Simulation summary

Within r2SCAN, the Fe-Co-Pd compound Fe3Co2Pd [P4/mmm] is found to have a near-Fermi-level density of states (DOS, window half-width ≈ 0.2 eV) of 0.435 states/eV per atom, a spin polarisation near the Fermi level of -45.32 % and a maximum local spin moment of 3.184 μ_B.
LaZn3Si2 (lanthanum zinc silicide) [P6/mmm] was studied in PET-MAD-S 1.6 (machine-learned potential), where its B0 equals 86 GPa.
ordered Zr0.5Ti0.5Sn [Pmn21] (-2.25% biaxial strain parallel to (010)) was studied in PBEsol, where its energy relative to the unstrained structure equals 7.627 meV per atom and its avg. in-plane stress (+ = tension) equals -2.495 GPa.
Within vdW-DF-cx, VO2(B) (-2% strain applied along the [100] axis) is found to have a near-Fermi-level density of states (DOS, window half-width ≈ 0.4 eV) of 0.413 states/eV per atom, a spin polarisation near the Fermi level of 84.77 % and a maximum local spin moment of 1.108 μ_B.
Lu2PN [P4/mmm] was studied in MACE-MPA-0 (machine-learned potential), where its B0 equals 135 GPa.
Within LDA, TaGe (tantalum germanide) [F-43m] is found to have a near-Fermi-level density of states (DOS, window half-width ≈ 0.2 eV) of 0.812 states/eV per atom, an average Fermi velocity of 3.909 10⁵ m/s, an elastic constant C11 of 110.0 GPa, an elastic constant C12 of 98.80 GPa and an elastic constant C44 of -15.44 GPa.
When Ge (Fd-3m) is measured, the volume is 22.63 Å³/atom (diffraction). Within GFN1-xTB (tight binding), hexagonal-diamond Ge [P63/mmc] is found to have a volume of 24.3 Å³ per atom.
Within LDA, NaNiO2 (sodium nickel oxide) [Cmcm] ((110)-layered antiferromagnetic order) (remark: doubtful: the average over energy may be far from the value at the Fermi level itself, and can even change the other way) is found to have a near-Fermi-level density of states (DOS, window half-width ≈ 0.4 eV) of 0.409 states/eV per atom.
ordered In0.75Ga0.25N [P3m1] (+3.6% biaxial strain parallel to (10-10)) was studied in PBE, where its energy relative to the unstrained structure equals 27.17 meV per atom and its avg. in-plane stress (+ = tension) equals 7.848 GPa.
Within WC, PbSi2C3 [Imm2] (+2.4% strain applied along the [010] axis) (remark: doubtful) is found to have a hole conductivity effective mass (directional harmonic mean) of 0.889 m0.
Within Stillinger-Weber (force field), Cd4Hg2S3Se3 [P3m1] is found to have an elastic constant C44 of 27.64 GPa, a Hill-averaged Poisson ratio of 0.276, a polycrystalline longitudinal sound velocity of 3.983 km/s, a S-wave velocity of the polycrystalline material of 2.215 km/s and an elastic-constant Debye temperature TD of 246.8 K.
SrCuOS [Pm] was studied in LDA, where its volume equals 16.7 Å³ per atom.